Bulk modulus: calculated and measured

ThSb (Fm-3m): calculated: r2SCAN+rVV10 86.9 GPa; the RPA on the bulk modulus (on r2SCAN's orbitals) 93 GPa | expt.: 84 GPa (high-pressure X-ray diffraction)
TbVO4 (I41/amd): calculated: r2SCAN 143 GPa; PBEsol 140 GPa; HSE06 138 GPa; PBE0 139 GPa; LDA 155 GPa | expt.: 122 GPa (zircon, powder, 300 K, high-pressure synchrotron XRD)
Ni3P (I-4): calculated: LDA 249 GPa; PBEsol 230 GPa; HSEsol 224 GPa; HSE06 202 GPa; PBE 202 GPa | expt.: 195 GPa (schreibersite, 298 K, isothermal, 3rd-order Birch-Murnaghan fit, powder and single-crystal data combined, synchrotron XRD compression)
arsenopyrite FeAsS: calculated: PBEsol 164.9 GPa; PET-OMAD-S (machine-learned potential) 149.1 GPa; r2SCAN+rVV10 157 GPa; r2SCAN 152 GPa | expt.: 123 GPa (powder, synchrotron X-ray diffraction in a diamond anvil cell to 28.2 GPa)
monoclinic Y2O3 (C2/m): calculated: r2SCAN 154 GPa; MACE-MPA-0 (machine-learned potential) 143.6 GPa; PBE 142.4 GPa; r2SCAN+rVV10 157 GPa | expt.: 155 GPa (powder, pressure-volume equation of state); 159 GPa (powder, pressure-volume equation of state)
monoclinic Gd2O3 (C2/m): calculated: r2SCAN 146 GPa; r2SCAN+rVV10 149 GPa | expt.: 114 GPa (powder, sonic resonance)
RbVO3 (Pbcm): calculated: r2SCAN 29 GPa; r2SCAN+U 29 GPa; r2SCAN+rVV10 34 GPa | expt.: 42.9 GPa (single crystal, isothermal, linear P-V fit, single-crystal XRD)
Nb2N3 (Pnma): calculated: LDA 350 GPa; r2SCAN 327 GPa; PBE 305 GPa; HSE06 342 GPa | expt.: 300 GPa (compression in a diamond anvil cell)
perovskite KCoF3 (Pm-3m): calculated: r2SCAN+U, Reuss's bound at 300 K 76.9 GPa; PBEsol, Reuss's bound at 300 K, on the crystal relaxed again in that 75.2 GPa; PET-OMat, Reuss's bound at 300 K, on a structure that the potential relaxed and DFT didn't 63.9 GPa; LDA 101 GPa; r2SCAN+U 82.3 GPa | expt.: 79 GPa (from the measured elastic constants of Rousseau et al. 1974)
topaz (Al2SiO4F2): calculated: HSE06 163 GPa; r2SCAN 165 GPa | expt.: 170.1 GPa (topaz, single crystal, 293 K, Reuss value from single-crystal elastic constants)
B20 NiSi: calculated: PBEsol 200.1 GPa; r2SCAN 203.5 GPa; LDA 217.5 GPa; PBE 179.7 GPa; PET-OMat-S (machine-learned potential) 179.5 GPa | expt.: 161 GPa (powder, diamond anvil cell XRD at room temperature)
cinnabar (HgS) (P3121): calculated: r2SCAN+rVV10 25 GPa | expt.: 19.4 GPa (α (cinnabar), 298 K)
α-SnSe (Pnma): calculated: vdW-DF3-opt2 31.8 GPa; PBEsol 36.7 GPa; LDA 39.15 GPa; r2SCAN 24 GPa; optB86b-vdW, Reuss's bound, as under hydrostatic pressure 30.8 GPa | expt.: 39.8 GPa (GeS-type orthorhombic (Phase I), powder, 300 K, EOS fit to synchrotron XRD P-V data)
rock-salt InP (Fm-3m): calculated: PBE 74.32 GPa; LDA 88.83 GPa; HSE06 86.9 GPa; PET-MAD-S 1.6 (machine-learned potential) 78.34 GPa; r2SCAN 85 GPa | expt.: 130 GPa (6-coordinate, high-pressure phase)
C15 ZrMo2 (Fd-3m): calculated: LDA 211 GPa; PBE 189 GPa; r2SCAN 196 GPa; PBEsol 202.7 GPa; HSE06 208 GPa | expt.: 200.4 GPa
pyrite-type CuS2: calculated: the RPA on the bulk modulus (on r2SCAN's orbitals) 85 GPa; r2SCAN+rVV10 92 GPa; PBE 77 GPa; r2SCAN 87 GPa; PBEsol 93.74 GPa | expt.: 98.8 GPa (powder, X-ray diffraction to 7 GPa); 99 GPa (powder, synchrotron X-ray diffraction in a diamond anvil cell to 29.6 GPa)